First-principles data

Task: estimate the r²SCAN result for CsAuO [I4/mmm].
Answer: theoretical least direct gap 1.63 eV

Q: What does r²SCAN give for Co2MgTh [Pmma, no. 51]?
A: The magnetic moment is 0.72 μB/atom.

Task: estimate the r²SCAN result for CoNi2OsPt3Rh2 [I4mm, no. 107] (remark: the magnetic order is undecided).
Answer: magnetic moment 0.00 μB/atom

Task: estimate the r²SCAN result for Bi2Cl6S7SeW4 [P3, no. 143].
Answer: volume 24.7 Å³/atom

Q: What does r²SCAN give for CuS2Sc [P3m1, no. 156]?
A: The bulk modulus is 91 GPa.

Q: What does r2SCAN+rVV10 give for GeSb2Se4 [R3m]?
A: The density is 5.78 g/cm³, the energy above competing phases is 45 meV/atom and the cohesive energy is 3.15 eV/atom.

Task: estimate the r2SCAN+rVV10 result for Li2MgSe4Sn [P2/m, no. 10].
Answer: formation energy -1.06 eV/atom

Task: estimate the r2SCAN+rVV10 result for BaCu2O4 [C2/m, no. 12].
Answer: shear modulus 27 GPa and Young's modulus 70 GPa

Q: What does r2SCAN+rVV10 give for La4BiSe3 [Pmmm]?
A: The density is 6.88 g/cm³, the energy above competing phases is 36 meV/atom, the cohesive energy is 5.44 eV/atom and the states at Fermi level is 0.56 per eV per atom.

Task: estimate the r2SCAN+rVV10 result for monoclinic GaSe2Tl.
Answer: volume 27.7 Å³/atom
In the lab, it shows a volume of 28.00 Å³/atom (diffraction).

Q: What does r²SCAN give for the (101) surface plane of Ag2Se4SiZn [I-4, no. 82]?
A: The surface energy is 0.33 J/m2.

Task: estimate the r²SCAN result for the (010) surface of Ca4Ni3O10 [P21/c] (remark: on (010), C next to Ni, H to O).
Answer: energy of CH4's fragments side by side in the try's functional -1.29 eV

Q: What does HSE give for Li2N4ZnZr2 [Pm, no. 6]?
A: The magnetic moment is 0.00 μB/atom.

Q: What does r²SCAN give for Bi2Mn4Si [I4/mcm, no. 140]?
A: The volume is 19.1 Å³/atom.

Q: What does r²SCAN give for LiBiW2O8 [P2/c]?
A: The density is 7.74 g/cm³, the energy above competing phases is 0 meV/atom and the cohesive energy is 5.72 eV/atom.

Q: What does HSE give for BrLaTe [Pnma, no. 62]?
A: The theoretical band gap is 2.99 eV.